Cu2AlGaO4 (P-3m1); SevenNet-0 (machine-learned potential); mean atomic volume 11 Å³/atom
Ga2AlSb3 (I-4m2, #119); GGA-PBEsol; mean atomic volume 29 Å³/atom
SnWO5 (I4mm); GGA-PBEsol; mean atomic volume 19 Å³/atom
HfWO5 (Pm, #6), -0.75% biaxial strain in the (100) plane; SevenNet-0 (machine-learned potential); mean atomic volume 14 Å³/atom
SiGe (P63/mmc, #194); GGA-PBEsol; mean atomic volume 18 Å³/atom
zinc blende InSb (F-43m, #216), at 8 GPa; PBE+D3(BJ)+SOC; mean atomic volume 31 Å³/atom [experiment: InSb (F-43m) at ambient pressure: volume 33.85 Å³/atom (diffraction)]
Ca2Cu6P5 (I4/mmm, #139); PET-OMat-S (machine-learned potential); mean atomic volume 15 Å³/atom
Sc2InGaSe6 (R3, #146), +1% biaxial strain in the (0001) plane; GGA-PBEsol; mean atomic volume 24 Å³/atom
RhCoPt2 (C2/m, #12), -1% uniaxial strain along [001]; GGA-PBEsol; mean atomic volume 14 Å³/atom
alpha-TiPt; MACE-MPA-0 (machine-learned potential); mean atomic volume 16 Å³/atom [experiment: TiPt (Pm-3m): volume 16.26 Å³/atom (diffraction)]
α-GeTe, at 6 GPa; r²SCAN; mean atomic volume 25 Å³/atom [experiment: GeTe (Fm-3m) at ambient pressure: volume 27.16 Å³/atom (diffraction)]
Pb3Cd2Se5 (C2/m, #12), +2% biaxial strain in the (001) plane; MACE-MPA-0 (machine-learned potential); mean atomic volume 28 Å³/atom